DFT results

When orthorhombic MnRb2Br4 [Fmmm] (+2% uniaxial strain parallel to [001]) is calculated with revTPSS, the net magnetic moment μ is 0.00 μ_B/atom. When trigonal RhBaSO6 [P312] is calculated with AM05, the net magnetic moment μ is 0.00 μ_B/atom. We ran SOGGA on tetragonal FeBa2O5 [I4mm] (↑↑↓) and found that its net magnetic moment μ is 0.08 μ_B/atom. We ran optB86b-vdW on triclinic C10H2CuF12O4 [P-1] (under 4 GPa pressure) and found that its net magnetic moment μ is 0.03 μ_B/atom. When tetragonal MnBiCu2Se4 [I-42m] (keeping the Cu2InMnSe4 lattice) is calculated with HSE06 hybrid DFT, the net magnetic moment μ is 0.50 μ_B/atom. When trigonal RhBaSbO6 [P-31c] (keeping the BaRhBiO6 lattice) is calculated with HSE06 hybrid DFT, the net magnetic moment μ is 0.22 μ_B/atom. When cubic Al2Pu [Fd-3m] is calculated with rMS-RPBEl (remark: not the ground state), the net magnetic moment μ is 1.86 μ_B/atom. When hexagonal Ni2Au3Ca [P6/mmm] (keeping the BaAu3Ni2 lattice) is calculated with r2SCAN meta-GGA, the net magnetic moment μ is 0.09 μ_B/atom. When TmCd3 [Pm-3m] is calculated with PBEsol+SOC, the net magnetic moment μ is 0.27 μ_B/atom. When hexagonal GaCoU [P-62m] ((0001)-plane biaxial strain: +1.6%) is calculated with optB88-vdW+SOC, the net magnetic moment μ is 0.33 μ_B/atom. Measurements on unstrained GaCoU (P-62m) find a saturation moment per atom of 0.2167 μB (spontaneous magnetization). When rhombohedral Zn2Mn3Y3N2 [R-3m] is calculated with HSE06 hybrid DFT, the net magnetic moment μ is 1.18 μ_B/atom. We ran GGA-PBEsol on Mg2MnN3 [P-1] (-1% uniaxial strain along [001]) and found that its net magnetic moment μ is 0.00 μ_B/atom. We ran OFR2 on Na2ScRuO6 [P4/mmm] (P4/mmm order with 67% unlike pairs) and found that its net magnetic moment μ is 0.09 μ_B/atom. When USSe [Pnma] (+1% uniaxial strain along [100]) is calculated with HSE06 hybrid DFT, the net magnetic moment μ is 0.67 μ_B/atom. Experiment gives unstrained USSe (Pnma) a saturation moment per atom of 0.3633 μB (2 K, SQUID magnetometry). When Ru8Co [I4/mmm] is calculated with GGA-PBEsol, the net magnetic moment μ is 0.32 μ_B/atom. When orthorhombic Al4CoGd [Cmcm] is calculated with r2SCAN meta-GGA, the net magnetic moment μ is 1.17 μ_B/atom. When VW3O8 [Immm] (-3.6% uniaxial strain along [001]) is calculated with GGA-PBEsol, the net magnetic moment μ is 0.06 μ_B/atom. We ran r2SCAN meta-GGA on IrCo6Ag5 [Cmmm] and found that its net magnetic moment μ is 1.06 μ_B/atom. We ran r2SCAN meta-GGA on tetragonal CoW8 [I4/mmm] (keeping the V8Co lattice) and found that its net magnetic moment μ is 0.26 μ_B/atom. We ran GGA-PBEsol on tetragonal AlGd3O [P-4m2] (under 1.5 GPa pressure) and found that its net magnetic moment μ is 0.00 μ_B/atom. We ran r2SCAN+rVV10 on tetragonal Pd9MnV2 [P4/mmm] and found that its net magnetic moment μ is 0.57 μ_B/atom. When rhombohedral CoIrZr2 [R-3m] ([110]–[001] shear strain: +1.5%) is calculated with HSE06 hybrid DFT, the net magnetic moment μ is 0.00 μ_B/atom. We ran SOGGA on Sr3NiN2O [P4/mmm] (remark: not the ground state) and found that its net magnetic moment μ is 0.26 μ_B/atom. When Ba3FeTa2O9 [P-3m1] (+3% biaxial strain in the (0001) plane, other dimensions held) is calculated with r2SCAN meta-GGA, the net magnetic moment μ is 0.27 μ_B/atom. When tetragonal Co2RhFe [P4/mmm] is calculated with v2-sregTM, the net magnetic moment μ is 1.80 μ_B/atom. We ran GGA-PBEsol on tetragonal Mn3Nb2Zr [I4/mmm] and found that its net magnetic moment μ is 0.02 μ_B/atom. We ran vdW-DF on hexagonal MnCuS2 [P6_3/mmc] (keeping the CuCoS2 lattice) and found that its net magnetic moment μ is 0.50 μ_B/atom. When orthorhombic CoIr3Ru2 [Amm2] (+2% uniaxial strain parallel to [100]) is calculated with rSCAN, the net magnetic moment μ is 0.36 μ_B/atom. We ran HSE06 hybrid DFT on hexagonal Al3AgTi2 [P6_3/mmc] and found that its net magnetic moment μ is 0.30 μ_B/atom. When tetragonal CrTi4N4 [I4/m] is calculated with GGA-PBEsol, the net magnetic moment μ is 0.03 μ_B/atom. When trigonal CrTiWC3 [P3m1] is calculated with r2SCAN-L, the net magnetic moment μ is 0.10 μ_B/atom. We ran GGA-PBEsol on orthorhombic NiIrFeNb [Pmmm] ((001)-plane biaxial strain: -4.5%) and found that its net magnetic moment μ is 0.28 μ_B/atom.